According to r2SCAN+D4, ordered InP0.5As0.5 (P3m1) has a lowest ω_opt(Γ) (< 0 if imaginary) of 37.91 cm⁻¹.

At the rigid-ion Morse (force field) level, rutile titanium(IV) oxide (P4_2/mnm) shows a lowest ω_opt(Γ) (< 0 if imaginary) of 224.9 cm⁻¹.

According to LDA, MgSnN2 (P3m1) (remark: doubtful) has a lowest ω_opt(Γ) (< 0 if imaginary) of 134.1 cm⁻¹.

At the r2SCAN+rVV10 level, 2H-copper indium oxide ((0001) biaxial strain, ε = -3.6%) shows a lowest ω_opt(Γ) (< 0 if imaginary) of 37.34 cm⁻¹.

According to MACE-MPA-0 (machine-learned potential), TaSnS4 (Cmmm) has a lowest ω_opt(Γ) (< 0 if imaginary) of -52.78 cm⁻¹.

According to PBEsol, rutile germanium(IV) oxide (P4_2/mnm) ((001)-plane biaxial strain: +1%, cell clamped out of plane) has a lowest ω_opt(Γ) (< 0 if imaginary) of 156.4 cm⁻¹, an average high-frequency dielectric constant of 4.498 and a n_∞ (orientational average) of 2.121. Experiment gives unstrained GeO2 (P42/mnm) an electronic permittivity of 4.1 (in the basal plane). Experiment gives unstrained GeO2 (tetragonal, rutile, P42/mnm) a refractive index of 2.05.

At the PBE level, lutetium orthoniobate (Cmmm) shows a lowest ω_opt(Γ) (< 0 if imaginary) of -183.5 cm⁻¹.

At the PET-MAD-S 1.6 (machine-learned potential) level, ordered Mg0.5Cd0.25Zn0.25Se (Pm) (uniaxially strained by -1% along [100]) shows a lowest ω_opt(Γ) (< 0 if imaginary) of 45.52 cm⁻¹.

At the LDA level, CuAu-I-type GaAs0.5Sb0.5 shows a lowest ω_opt(Γ) (< 0 if imaginary) of 60.29 cm⁻¹.

At the MACE-MPA-0 (machine-learned potential) level, Ga5NP2As2 (R3m) shows a lowest ω_opt(Γ) (< 0 if imaginary) of 45.35 cm⁻¹.

According to PBEsol, ordered Sn0.5Ge0.5S (P4/mmm) has a lowest ω_opt(Γ) (< 0 if imaginary) of -151.4 cm⁻¹.

At the PBEsol level, Pt2BeSi (Fm-3m) (lattice parameters set to Pt2BeGa values) shows a lowest ω_opt(Γ) (< 0 if imaginary) of 78.59 cm⁻¹.

According to SevenNet-0+D3(BJ) (machine-learned potential), HgZn2O3 (R3) has a lowest ω_opt(Γ) (< 0 if imaginary) of 38.93 cm⁻¹.

According to SevenNet-0+D3(BJ) (machine-learned potential), ordered CuIn0.5Ga0.5O2 (Pmma) has a lowest ω_opt(Γ) (< 0 if imaginary) of 31.61 cm⁻¹.

According to MACE-MPA-0 (machine-learned potential), a sheet of SnSeTe (+3.6% biaxial strain in its plane) has a lowest ω_opt(Γ) (< 0 if imaginary) of 94.10 cm⁻¹.

At the PBE level, an isolated sheet of ordered W0.5Mo0.5SSe (biaxial in-plane strain ε = +1.6%) shows a lowest ω_opt(Γ) (< 0 if imaginary) of 61.20 cm⁻¹.

At the PBE level, an isolated sheet of BiSbSeTe2 (uniaxial strain ε_yy = +0.8%, y in-plane and ⊥ shortest lattice vector) shows a lowest ω_opt(Γ) (< 0 if imaginary) of 37.54 cm⁻¹.

According to MACE-MPA-0 (machine-learned potential), Cd2SSe (P4/mmm) has a lowest ω_opt(Γ) (< 0 if imaginary) of 31.32 cm⁻¹.

At the LDA level, cupric selenide (P4/nmm) ((001) biaxial strain, ε = +2.4%) shows a lowest ω_opt(Γ) (< 0 if imaginary) of 93.56 cm⁻¹.

According to LDA, Ga7AlSb8 (Pmm2) has a lowest ω_opt(Γ) (< 0 if imaginary) of 40.23 cm⁻¹.

At the GFN1-xTB (tight binding) level, NiAs-type aluminum monophosphide shows a lowest ω_opt(Γ) (< 0 if imaginary) of 148.7 cm⁻¹.

According to PBE+D3(BJ), CaHBr (P4/nmm) (+2% biaxial strain in the (001) plane, other dimensions held) has a lowest ω_opt(Γ) (< 0 if imaginary) of 79.87 cm⁻¹.

According to GFN1-xTB (tight binding), wurtzite gallium monoarsenide (P6_3mc) ((0001) biaxial strain, ε = +2.4%) has a lowest ω_opt(Γ) (< 0 if imaginary) of 48.57 cm⁻¹.

According to PBEsol, hexagonal InGaO3 (uniaxially strained by +1% along [0001]) has a lowest ω_opt(Γ) (< 0 if imaginary) of 81.56 cm⁻¹, an average high-frequency dielectric constant of 4.566 and a n_∞ (orientational average) of 2.137.

According to RPBE, GeMg2Se3 (P-3m1) has a lowest ω_opt(Γ) (< 0 if imaginary) of 39.28 cm⁻¹.

At the PBE level, cubic CsO4Cl (F-43m) shows a lowest ω_opt(Γ) (< 0 if imaginary) of 22.94 cm⁻¹ and an average high-frequency dielectric constant of 2.091.

At the LDA level, GaAl2 (P-3m1) ((0001) biaxial strain, ε = -1.2%) (remark: doubtful: the k-mesh, or the interpolation on it, may be too coarse) shows a lowest ω_opt(Γ) (< 0 if imaginary) of 59.79 cm⁻¹.

According to PET-MAD-S 1.6 (machine-learned potential), In6P5As (P3m1) has a lowest ω_opt(Γ) (< 0 if imaginary) of 31.57 cm⁻¹.

According to PET-OMat-S (machine-learned potential), Ru2CoNiSi8 (P2/m) has a lowest ω_opt(Γ) (< 0 if imaginary) of -114.6 cm⁻¹.

At the r2SCAN level, InCuGa2O4 (P-6m2) shows a lowest ω_opt(Γ) (< 0 if imaginary) of 53.82 cm⁻¹.

At the PBE level, PbGe3 (P-6m2) shows a lowest ω_opt(Γ) (< 0 if imaginary) of 23.23 cm⁻¹.

According to LDA, carbon (Cmcm) has a lowest ω_opt(Γ) (< 0 if imaginary) of 235.9 cm⁻¹.